{"formula": "ZrMo2N", "sg": "P4/nmm", "xc": "DFT (r2SCAN)", "shear modulus [GPa]": 127, "Young's modulus [GPa]": 326}
{"formula": "Zr4GaC2", "sg": "P63/mmc, no. 194", "case": "spin-orbit: if heavy", "xc": "DFT (r2SCAN)", "phonon-limited resistivity at 300 K along the best direction in r2SCAN, with any correction for spin-orbit coupling [μΩ cm]": 29.94, "ratio of the highest to the lowest resistivity by direction in r2SCAN, with any correction for spin-orbit coupling": 6.76, "phonon-limited resistivity at 77 K by Ziman's formula in r2SCAN, with any correction for spin-orbit coupling [μΩ cm]": 6.40, "rise of the phonon-limited resistivity with temperature at 300 K in r2SCAN, with any correction for spin-orbit coupling [% per K]": 0.384, "Drude lifetime of the electrons at 300 K in r2SCAN, with any correction for spin-orbit coupling [fs]": 13.4, "plasma energy in r2SCAN, with any correction for spin-orbit coupling [eV]": 2.96}
{"formula": "Zn2GeSiN4 (120)", "sg": "Pmn21, no. 31", "xc": "DFT (r2SCAN)", "surface energy [J/m²]": 1.65}
{"formula": "RbGdZnO3", "sg": "Cmcm", "xc": "DFT (r2SCAN)", "net moment [μB per atom]": 0.00}
{"formula": "GdAu", "sg": "Cmcm", "case": "(110) surface", "xc": "DFT (r2SCAN)", "surface energy [J/m²]": 1.13}
{"formula": "AgSn2Se3 (112)", "sg": "Immm, no. 71", "xc": "r2SCAN+rVV10", "surface energy [J/m²]": 0.46}
{"formula": "YHf4N4", "sg": "I4/m, no. 87", "xc": "DFT (r2SCAN)", "volume [Å³ per atom]": 13.5}
{"formula": "La5S4Br", "sg": "R-3m", "xc": "rev-vdW-DF2", "volume [Å³ per atom]": 25.6}
{"formula": "Sc3Ru2Ge3", "sg": "Cmcm, no. 63", "xc": "Meep, on r2SCAN", "wire-grid extinction ratio at 365 nm [dB]": 32.9, "wire-grid transmittance at 365 nm [%]": 65}
{"formula": "FeCo3Al2", "sg": "P-3m1, no. 164", "xc": "revTPSS", "net moment [μB per atom]": 0.83}
{"formula": "GaS", "sg": "R-3m, no. 166", "xc": "r2SCAN+D4", "shear modulus [GPa]": 22, "Young's modulus [GPa]": 55}
{"formula": "Hf3AlC2 MAX phase", "sg": "P63/mmc, no. 194", "xc": "r2SCAN+rVV10", "bulk modulus [GPa]": 167}
{"formula": "BaTi2O5", "sg": "Pnma, no. 62", "xc": "r2SCANh", "volume [Å³ per atom]": 13.7, "experiment": "BaTi2O5 (C2): volume = 12.70 Å³/atom (293 K, diffraction)"}
{"formula": "Cr5Ga", "sg": "Cmmm, no. 65", "xc": "DFT (r2SCAN)", "net moment [μB per atom]": 0.50}
{"formula": "MgSb2", "sg": "Immm, no. 71", "xc": "r2SCAN+rVV10", "shear modulus [GPa]": 27, "Young's modulus [GPa]": 71}
{"formula": "AlN", "sg": "F-43m", "xc": "DFT (r2SCAN)", "density [g/cm³]": 3.26, "energy above competing phases [meV/atom]": 24, "cohesive energy [eV/atom]": 5.80, "experiment": "AlN (P63mc): cohesive energy = 266 kcal/mol (atomization energy per formula unit); AlN (wurtzite, P63mc): density = 3.25 g/cm³ (300 K)"}